## monoclinic YTaN2O in P21/c
HSEsol results
computed band gap: 2.7 eV
measured: YTaN2O (alloy, Pnma): band gap 2.1 eV (diffuse reflectance)

## orthorhombic LaNiO3 in Imma
r2SCAN results
lattice constant a: 5.380 Å
lattice constant b: 7.571 Å
lattice constant c: 5.462 Å
density: 7.333 g/cm³
mean distance to the nearest neighbour: 2.026 Å
measured: LaNiO3 (perovskite, R-3c): density 7.212 g/cm³ (from unit-cell volume)

## rhombohedral Ca4Pd2Au in R-3m
PBEsol results
computed band gap: 0.0 eV

## rhombohedral Ag2ZrWO6 in R3
CHGNet 0.3.0+D3(BJ) (machine-learned potential) results
volume: 14 Å³ per atom

## tetragonal Cr2Ru3Sn in P4/mmm
BEEF-vdW results
density of states within about 0.2 eV of the Fermi level: 1.040 states/eV per atom
spin polarisation near the Fermi level: 46.17 %
largest spin moment on one atom: 1.568 μB
magnetocrystalline anisotropy (positive for an easy axis): 0.050 meV/atom
magnetocrystalline anisotropy per volume (positive for an easy axis): 0.574 MJ/m³
orbital moment of the most magnetic element: 0.018 μB

## trigonal BaRhO6I in P312, at 15 GPa
DD-r²SCANH results
computed smallest direct gap: 4.914 eV

## tetragonal TaCo2Al5 in I4/mmm
HSE06 results
energy of formation: -0.4 eV per atom

## monoclinic Pb2Sn2SeTe3 in C2/m
MACE-MPA-0 (machine-learned potential) results
remark: without LO-TO splitting
top optical phonon: 112 cm⁻¹

## Rh2Co in C2/m, +0.75% uniaxial strain along [010]
MACE-MPA-0 (machine-learned potential) results
energy relative to the unstrained cell: 0.805 meV/atom
uniaxial stress, positive in tension: 2.564 GPa

## orthorhombic Cr3BP in Cmcm
SevenNet-0 (machine-learned potential) results
remark: doubtful: it relaxed to a cell whose proportions differ from the given one's by over 8%
lowest optical phonon at the zone centre (negative if imaginary): 90.45 cm⁻¹

## CoCu3 in P4/nmm
SevenNet-0 (machine-learned potential) results
remark: without LO-TO splitting
top optical phonon: 226 cm⁻¹

## 1T-NbS2
PET-OMAD-S (machine-learned potential) results
remark: doubtful: it includes the strain energy of another functional's geometry
energy of formation: -1.1 eV per atom
measured: NbS2 (phase not stated): formation enthalpy -356 kJ/mol (298.15 K)

## monoclinic AgP2VS6 in P2/c
MACE-MPA-0 (machine-learned potential) results
remark: doubtful: it includes the strain energy of another functional's geometry
energy of formation: -0.4 eV per atom

## orthorhombic Cu8GaGe2 in Immm
r2SCAN results
volume: 13 Å³ per atom

## Au2CuSn in Fm-3m, at 2 GPa
rev-vdW-DF2 results
volume: 18 Å³ per atom

## trigonal Cd2MgSe2Te in P3m1
HSEsol results
onset of strong absorption (10 per μm): 3.049 eV
reflectance at 589 nm: 20.30 %
refractive index at 589 nm: 2.624
extinction coefficient at 589 nm: 0.189
refractive index at 193 nm: 1.922
extinction coefficient at 193 nm: 1.739

## trigonal LaGaN2 in P3121, -2.4% uniaxial strain along [0001]
HSE06 results
lattice constant a: 5.697 Å
lattice constant c: 6.364 Å
density: 6.590 g/cm³
mean distance to the nearest neighbour: 2.044 Å
shortest distance from La to its first shell of neighbours: 2.479 Å
longest distance from La to its first shell of neighbours: 2.501 Å

## orthorhombic LiO3 in Imm2, +1.2% shear strain between [010] and [100]
r2SCAN results
mean distance to the nearest neighbour: 1.535 Å
shortest distance from Li to its first shell of neighbours: 2.086 Å
longest distance from Li to its first shell of neighbours: 2.222 Å

## HfGa2F8 in C2/m
PET-MAD-S 1.6 (machine-learned potential) results
volume: 14 Å³ per atom

## cubic Ta3Hg in Pm-3n
OFR2 results
remark: doubtful
density of states within about 0.2 eV of the Fermi level: 1.578 states/eV per atom

## orthorhombic Bi2Se3, +1.5% uniaxial strain along [010], other dimensions held
r²SCAN0 results
computed smallest direct gap: 2.344 eV
measured: unstrained Bi2Se3 (rhombohedral tetradymite, R-3m): band gap 0.22 eV (10 K, luminescence)

## BaAl2SnO6 in P21/c, at 2.5 GPa
PET-OMAD-S (machine-learned potential) results
volume: 13 Å³ per atom

## rhombohedral Nb7Co6 in R-3m, +2% uniaxial strain along [1-100], other dimensions held
PBEsol results
density of states within about 0.4 eV of the Fermi level: 1.096 states/eV per atom
energy relative to the unstrained cell: 5.773 meV/atom
uniaxial stress, positive in tension: 7.352 GPa

## tetragonal Ga2S3 in I41md, +2% uniaxial strain along [001]
HSE06 results
volume: 25 Å³ per atom
measured: unstrained Ga2S3 (Cc): volume 21.34 Å³/atom (294 K, diffraction)

## Cu3Au-type PdCu3, +1.5% uniaxial strain along [110], other dimensions held
LDA results
remark: doubtful: the k-mesh, or the interpolation on it, may be too coarse
density of states within about 0.2 eV of the Fermi level: 0.391 states/eV per atom
mean Fermi velocity: 6.747 10⁵ m/s

## CoVAl in I4mm, on the lattice of CoFeAl
PBEsol+DMFT results
computed band gap: 0.0 eV

## trigonal In2Ga3Al3As8 in P3m1, -0.8% biaxial strain in the (10-10) plane
PET-OMat-S (machine-learned potential) results
volume: 25 Å³ per atom

## trigonal Tl2LiCrH6 in P-3m1
CAM-B3LYP results
largest spin moment on one atom: 2.917 μB

## high-temperature hexagonal BaAl2O4
PET-MAD-S 1.6 (machine-learned potential) results
volume: 15 Å³ per atom
measured: volume 14.88 Å³/atom (diffraction)

## monoclinic BaP3 in P21/c
LDA results
volume: 24 Å³ per atom

## tetragonal Ta4Rh in I4/m
HSEsol results
density of states within about 0.2 eV of the Fermi level: 0.506 states/eV per atom

## monoclinic CdSbI in P21/m
r²SCAN+D3(BJ) results
remark: doubtful
hole mass (harmonic mean over directions): 0.224 m_e